Calculated properties

* RhLaGe3 in I4mm: r²SCAN formation energy from the elements -0.8 eV atom⁻¹
* Rh5CaAs3 in Cmcm: r2SCAN+rVV10 mean atomic volume 17 Å³/atom
* Fe2Sc3Si3 in Cmcm: r²SCAN total magnetic moment per atom 0.0 μ_B/atom
* Pd4La3Ge4 in Immm: PBEsol calculated electronic band gap 0.0 eV [experimental value: band gap = 0 eV (a metal, no gap)]
* ZrIrBe in P-62m: r²SCAN mean atomic volume 14 Å³/atom
* lithium orthozirconate in Cmcm: r²SCAN ρ 3.19 g/cm³, E_hull (compound itself excluded from the hull) 58 meV atom⁻¹, cohesive energy 5.18 eV atom⁻¹ [experimental value: Li4ZrO4 (monoclinic, Cc): density = 3.86 g/cm³]
* yttrium oxybromide in P4/nmm: vdW-DF3-opt2 ρ 5.15 g/cm³, E_hull (compound itself excluded from the hull) -100 meV atom⁻¹
* Ni5Ti4Sb4 in P-43m: r²SCAN total magnetic moment per atom 0.0 μ_B/atom
* NaCaP in F-43m: r2SCANh formation energy from the elements -1.0 eV atom⁻¹
* AuAgP3 in C2/m: r²SCAN mean atomic volume 19 Å³/atom
* AlNi6Mn in P4/mmm: PBEsol total magnetic moment per atom 0.6 μ_B/atom [experimental value: AlNi6Mn (alloy, Pm-3m): saturation moment per atom = 0.4662 μB (vibrating sample magnetometer down to 4.2 K)]
* V3Ra2Rb2F12 in P-3m1: r2SCAN+rVV10 calculated minimum vertical gap between the valence and conduction bands 2.66 eV
* V2N3 in P-3m1: r²SCAN ρ 4.44 g/cm³, E_hull (compound itself excluded from the hull) 352 meV atom⁻¹, cohesive energy 5.48 eV atom⁻¹, density of states at the Fermi level 0.41 per eV per atom
* LiRu4ZnP4 in I4mm: r²SCAN total magnetic moment per atom 0.0 μ_B/atom
* Ca2ZnGe in P21/m: r²SCAN total magnetic moment per atom 0.0 μ_B/atom
* Y2Ca3Te6 in R-3m: r²SCAN calculated electronic band gap 1.6 eV